First-principles data

## (001) S-phase MgCuAl2 surface, 14.1 Å thick film
PET-OMat-S (machine-learned potential) results
surface energy: 1.35 J/m²

## orthorhombic V2SeS (space group Pmmn)
SevenNet-0 (machine-learned potential) results
energy of formation: -0.74 eV per atom

## cubic AlN (space group F-43m), Sc-on-Al substitution (Sc_Al), site fraction 1/27
DFT-LDA results
remark: doubtful: it includes the strain energy of another functional's geometry
substitution energy: 0.31 eV

## tetragonal Al4Sb2AsP (space group P-42m), Cd-on-Al substitution (Cd_Al), site fraction 1/16
MS2 results
calculated widest gap near the Fermi level: 0.771 eV
calculated gap between filled and empty levels: 0.000 eV

## monoclinic Pt2Pd3 (space group C2/m)
DFT (PBE) results
shortest distance between two atoms: 2.777 Å

## (100) orthorhombic ZrHf3O8 surface (space group Cmmm), 3.4 Å thick film
DFT (PBEsol) results
calculated band gap: 0.00 eV

## Co2FeSi (space group Fm-3m)
DFT (PBE) results
lattice constant a: 5.627 Å
measured: a = 5.636 Å

## ThCr2Si2-type BaRh2As2
PET-OMAD-S (machine-learned potential) results
volume: 20.8 Å³ per atom